Q: What does PET-OMat-S (machine-learned potential) give for NiCo3Si8 (space group Pmmm, no. 47) (+4.5% axial strain in the [100] direction)?
A: The energy difference ΔE with respect to the unstrained lattice is 14.03 meV per atom and the uniaxial stress (tension positive) is 8.268 GPa.

Q: What does DFT-PBE give for ordered In1.25Ga0.75O3 (space group P1, no. 1) (ε_biax = +1% in the (001) plane)?
A: The lattice constant a is 5.426 Å, the length of lattice vector b is 5.541 Å, the cell parameter along the c axis is 7.777 Å, the crystal density is 6.927 g/cm³, the average distance from each atom to its closest neighbor is 2.048 Å and the minimum first-shell distance around In is 2.149 Å.

Q: What does HSE06@PBE give for ordered Hf0.75Zr0.25O2 (space group I-42m, no. 121)?
A: The theoretical minimum direct band gap is 6.409 eV.

Q: What does PET-MAD-S 1.6+D3(BJ) (machine-learned potential) give for ZnCd2Te3 (space group Cm, no. 8) (Cm atomic arrangement)?
A: The ΔHf is -0.54 eV/atom.

Task: estimate the DFT-PBEsol result for ordered In0.6Al0.4P0.6As0.4 (space group Cm, no. 8) (ε_biax = -1.5% in the (001) plane).
Answer: volume 23.8 Å³/atom

Q: What does DFT-r2SCAN give for NbWAl (space group P-6m2) (remark: without LO-TO splitting)?
A: The ω_max(Γ) is 263 cm^-1.

Task: estimate the optB88-vdW result for ordered W0.5Mo0.5SSe (space group P3m1, no. 156) (ε_biax = +0.5% in the (0001) plane).
Answer: orientationally averaged effective hole mass (harmonic average) 0.745 mₑ

Task: estimate the PET-OMat-S (machine-learned potential) result for AlGaInP3 (space group P3m1, no. 156).
Answer: shear modulus (VRH average) 40.09 GPa, aggregate Young's modulus Y (VRH) 101.2 GPa, elastic constant C11 130.2 GPa, elastic constant C12 43.34 GPa, elastic constant C13 37.07 GPa and elastic constant C33 144.9 GPa

Q: What does PBE+D3(BJ) give for LuRbAsI (space group R3m, no. 160)?
A: The ΔHf is -1.35 eV/atom.

Task: estimate the DFT (LDA) result for zinc-blende SiGe (space group F-43m).
Answer: theoretical minimum direct band gap 1.492 eV

Task: estimate the DFT-PBEsol result for ordered Mg0.5Zn0.5O (space group C2, no. 5).
Answer: lattice constant a 4.574 Å, length of lattice vector b 13.60 Å, cell parameter along the c axis 4.574 Å, crystal density 4.260 g/cm³, average distance from each atom to its closest neighbor 1.970 Å and angle β between the conventional lattice vectors a and c 90.01 degrees

Q: What does DFT-PBEsol give for vacancy-ordered double perovskite TiCs2Cl6 (applied [110]–[001] shear of +1.5%)?
A: The theoretical VBM–CBM gap is 2.23 eV.
In experiments on TiCs2Cl6 (Fm-3m), the optical gap is 2.54 eV (film, optical absorption onset).

Task: estimate the DFT-PBEsol result for NbTa2Ge6 (space group C222, no. 21) (ε_biax = +2% in the (010) plane).
Answer: lattice constant a 5.035 Å, length of lattice vector b 8.473 Å, cell parameter along the c axis 6.888 Å, crystal density 10.06 g/cm³, average distance from each atom to its closest neighbor 2.700 Å and minimum first-shell distance around Ta 2.710 Å

Task: estimate the SCAN result for Si5C3Ge2 (space group I-4m2) (+1.6% biaxial strain in the (001) plane, other dimensions held).
Answer: theoretical VBM–CBM gap 0.00 eV

Q: What does GFN1-xTB (tight binding) give for ordered Ge0.875Si0.125 (space group P3m1, no. 156) (ε_biax = +2% in the (0001) plane)?
A: The lowest optical phonon frequency at Γ (imaginary shown as negative) is 43.14 cm^-1.

Task: estimate the DFT-PBE result for a 2D form of C (in-plane uniaxial ε = +2%, ⊥ shortest lattice translation) (remark: doubtful: the k-mesh, or the interpolation on it, may be too coarse).
Answer: energy difference ΔE with respect to the unstrained lattice 9.999 meV per atom and uniaxial stress (tension positive) 6.317 N/m

Task: estimate the DFT (LDA) result for BaBrI (space group P3m1, no. 156).
Answer: shear modulus (VRH average) 5.21 GPa, aggregate Young's modulus Y (VRH) 13.95 GPa, elastic constant C11 32.45 GPa, elastic constant C12 13.19 GPa and elastic constant C13 11.57 GPa

Task: estimate the HSE06@PBE result for GaB3N3As (space group Cm) (at 3 GPa).
Answer: theoretical minimum direct band gap 1.227 eV

Q: What does DFT-PBE give for ordered Hf0.75Zr0.25C (space group R-3m, no. 166)?
A: The theoretical VBM–CBM gap is 0.00 eV.

Task: estimate the PBE+SOC result for Ag.
Answer: incompressibility 91 GPa
As measured, it has a bulk modulus of 103.6 GPa.

Task: estimate the DFT-PBEsol result for NbZrGe2 (space group Immm, no. 71).
Answer: density of electronic states g(E) within roughly 0.2 eV on either side of the Fermi level 0.459 states/eV per atom and average vF 5.716 10⁵ m/s

Task: estimate the r2SCAN+D3(BJ) result for AlB7N8 (space group Cm) (at 2 GPa).
Answer: lattice constant a 13.47 Å, length of lattice vector b 2.552 Å, cell parameter along the c axis 8.887 Å, crystal density 2.480 g/cm³, average distance from each atom to its closest neighbor 1.454 Å and minimum first-shell distance around B 1.379 Å

Task: estimate the PET-OMat-S+D3(BJ) (machine-learned potential) result for Sc3Ga2N5 (space group I4/mmm).
Answer: ΔHf -1.29 eV/atom

Task: estimate the DFT-PBEsol result for Co2CaSrO5 (space group Pmmm, no. 47) (ε_biax = -0.8% in the (001) plane).
Answer: density of electronic states g(E) within roughly 0.2 eV on either side of the Fermi level 0.628 states/eV per atom, near-EF spin polarization -86.79 %, largest single-site spin moment (m_max) 2.007 Bohr magnetons, energy difference ΔE with respect to the unstrained lattice 1.396 meV per atom and mean biaxial stress (tension positive) -2.417 GPa

Task: estimate the DFT-PBE result for Ni8PdFe2Mn (space group P4mm, no. 99) (-0.75% axial strain in the [001] direction).
Answer: density of electronic states g(E) within roughly 0.4 eV on either side of the Fermi level 0.861 states/eV per atom, near-EF spin polarization -43.28 %, largest single-site spin moment (m_max) 3.353 Bohr magnetons, energy difference ΔE with respect to the unstrained lattice 0.310 meV per atom and uniaxial stress (tension positive) -1.122 GPa

Task: estimate the EAM (force field) result for Co6WTa (space group P-6m2, no. 187) (ε_biax = -1.2% in the (11-20) plane).
Answer: volume 12.3 Å³/atom

Task: estimate the DFT-r2SCAN result for HfTi2SrO6 (space group P4/mmm, no. 123).
Answer: lattice constant a 3.882 Å, cell parameter along the c axis 7.643 Å, crystal density 6.601 g/cm³ and average distance from each atom to its closest neighbor 2.062 Å

Q: What does DFT-PBEsol give for GaInNSb (space group Pmm2, no. 25)?
A: The volume is 20.7 Å³/atom.

Task: estimate the DFT-PBEsol result for CuCo2AlO4 (space group C2/m) (-0.75% biaxial strain in the (001) plane).
Answer: largest Al–ligand distance in the first coordination shell 1.851 Å and εzz (z normal to the (001) plane) 0.784 %

Task: estimate the DFT-PBE result for α-Al2O3 (space group R-3c, no. 167).
Answer: ΔHf -2.98 eV/atom
Experiment gives it a formation enthalpy of -400.4 kcal/mol (α, 298.16 K).

Task: estimate the DFT-PBE result for PtIn6Ge2O9 (space group Fm-3m, no. 225) (ε_biax = +0.5% in the (001) plane).
Answer: crystal density 7.259 g/cm³, average distance from each atom to its closest neighbor 2.056 Å, minimum first-shell distance around O 1.782 Å, largest O–ligand distance in the first coordination shell 2.652 Å and εzz (z normal to the (001) plane) -0.577 %

Q: What does WC give for ordered Mg0.75Cd0.25O (space group Pm-3m, no. 221)?
A: The volume is 10.8 Å³/atom.